Task: estimate the LDA result for a sheet of TaSn3S4Se4 (Pm) (1 layer) (remark: doubtful: it includes the strain energy of another functional's geometry).
Answer: formation energy -0.50 eV/atom

Task: estimate the r2SCAN+rVV10 result for W substituting for Mo in Nb4MoSi3 (C2/c) (1 in 4).
Answer: electronic density of states near the Fermi level (within about 0.4 eV) 0.544 states/eV per atom

Q: What does optB88-vdW give for the (010) surface of Li2Ba2ZrS5 (C2/m) (4.0 Å film)?
A: The VBM depth below vacuum is 5.54 eV.

Q: What does HSE06 give for the (11-20) surface of GeSi6C (R3m) (9.2 Å film) (remark: doubtful)?
A: The theoretical energy band gap is 0.28 eV.

Task: estimate the PBEsol result for the (11-20) surface of ZnHfN2 (R-3m) (8.3 Å film).
Answer: surface energy 1.44 J m-2

Experiment gives undoped MnBiVO5 (P-1) a band gap of 1.8 eV (powder, diffuse reflectance).
Task: estimate the HSE06 result for substitutional Cr on the Mn site in MnBiVO$_{5}$ (P1) (1 of 4 replaced).
Answer: theoretical largest spacing between adjacent energy levels near the Fermi level 2.219 eV, theoretical HOMO-LUMO gap 2.219 eV, M$_{tot}$ per cell 1 Bohr magnetons and largest on-site spin moment 4.369 Bohr magnetons

Q: What does N12 give for substitutional Ge on the Si site in half-Heusler LiAlSi (1 of 16 replaced)?
A: The substitution energy is -0.04 eV.

In the lab, S (Fddd) shows a band gap of 2.5 eV.
Task: estimate the r2SCAN+D3(BJ) result for sulphur (P3$_{2}$21).
Answer: theoretical largest spacing between adjacent energy levels near the Fermi level 2.181 eV and theoretical HOMO-LUMO gap 2.181 eV

Q: What does r2SCAN give for the CsLiCl$_{2}$ (001) surface (P4/nmm) (9.4 Å thick layer)?
A: The conduction band minimum below the vacuum level is 0.52 eV.

Q: What does HSE06 give for the Hf$_{2}$RuSi$_{2}$ (100) surface (P4/mbm) (18.8 Å thick layer)?
A: The WF is 4.16 eV.

Q: What does MACE-MPA-0+D3(BJ) (machine-learned potential) give for PbInGaO$_{4}$ (Imma) (remark: doubtful: the cell and its end members may not have kept one structure)?
A: The alloy formation enthalpy from the Fd-3m parent compounds PbIn$_{2}$O$_{4}$ and PbGa$_{2}$O$_{4}$ is -19.36 meV atom⁻¹.

Q: What does LDA give for AgGe$_{2}$P$_{3}$ (Cc) (remark: doubtful: it includes the strain energy of another functional's geometry)?
A: The formation energy is 0.01 eV/atom.

Task: estimate the rev-vdW-DF2 result for the La$_{3}$Al$_{4}$Ge$_{2}$ (010) surface (C2/m) (6.5 Å thick layer) (remark: doubtful: it includes the strain energy of another functional's geometry).
Answer: surface energy 1.25 J m-2

Q: What does r2SCAN give for CaLaPdCu (F-43m)?
A: The lattice parameter a is 7.187 Å.

Q: What does HISS+SOC give for Pb$_{6}$Sn$_{6}$S$_{8}$Te$_{3}$Se (Cm) (remark: doubtful: it includes the strain energy of another functional's geometry)?
A: The alloy formation enthalpy from the P3m1 parent compounds Pb$_{3}$Sn$_{3}$S$_{4}$Se$_{2}$ and Pb$_{3}$Sn$_{3}$S$_{4}$Te$_{2}$ is 2.808 meV atom⁻¹.

Q: What does r2SCAN give for a neutral Sn vacancy in SnSb11 (P3m1) (48-atom cell)?
A: The average outward breathing displacement of the defect's nearest neighbours is -0.007 Å and the maximum host-atom displacement is 0.457 Å.